Crystal & Symmetry & Case & Functional & Remark & Result & measured \\
\hline
Y2CaSb2Te3 & I4/mmm & - & DFT (r2SCAN) & - & density 5.79 g/cm³; energy above competing phases 93 meV/atom; cohesive energy 4.13 eV/atom; states at Fermi level 0.33 per eV per atom & - \\
Tl2BaSb2 & P-6m2 & - & r²SCAN+rVV10 & - & energy of formation -0.43 eV/atom & - \\
Ta2Ni3 & P4/nmm & - & r²SCAN+rVV10 & - & volume 13.3 Å³/atom & - \\
LiReO4 & P-421m & - & DFT (r2SCAN) & - & energy of formation -1.91 eV/atom & LiReO4 (phase not stated): formation enthalpy = -253.4 kcal/mol, or -1.831 eV/atom (298 K) \\
NiLi2O3 & C2/m & - & hybrid DFT (HSE06) & - & calculated band gap 2.89 eV & - \\
Cs2PoSe2 & Immm & - & DFT (r2SCAN) & - & volume 38.9 Å³/atom & - \\
Ir5ScY2Si2 & P4/mbm & - & DFT (r2SCAN) & - & volume 16.8 Å³/atom & - \\
GaDy3S6 & Cmc21 & - & hybrid DFT (HSE06) & 4f levels left out & calculated least direct gap 3.07 eV & band gap = 2.8 eV (powder, optical absorption edge) \\
AlSb & - & - & G0W0 from r²SCAN & - & least direct gap by G0W0 from r2SCAN 2.44 eV; excess of the least direct gap over the band gap by G0W0 from r2SCAN 0.41 eV & smallest direct gap = 2.2 eV \\
AgCs2GeBr4Cl2 & I4/mmm & - & DFT (r2SCAN) & - & volume 30.8 Å³/atom & - \\
CoNaO2 & I-42d & - & r²SCAN+U & - & largest atomic moment 2.75 μB; magnetisation 0.00 T; lead of parallel spins over the best other order -181 meV per magnetic atom & - \\
Zn3PdMgPr & R3m & - & a learned potential, Reuss's bound at 300 K, on a structure that the potential relaxed and DFT didn't & - & Reuss bulk modulus at 300 K by a learned potential 76.8 GPa & - \\
CoBaLiH6 & Cm & - & hybrid DFT (HSE06) & - & calculated least direct gap 4.36 eV & - \\
PdLi2Te & F-43m & - & r²SCAN+rVV10 & - & density 6.25 g/cm³; energy above competing phases 142 meV/atom; cohesive energy 3.30 eV/atom & - \\
Bi5Hg2Li3Na2 & I4mm & - & r²SCAN+rVV10 & - & lowest optical vibration at Γ 9 cm⁻¹; highest vibration at Γ, without the longitudinal shift 253 cm⁻¹ & - \\
CoNi2KO6 & P-31m & temperature: 300 & r²SCAN+U & - & free path beyond which half of the heat is carried at 300 K by the Boltzmann equation in r2SCAN+U 41.0 nm & - \\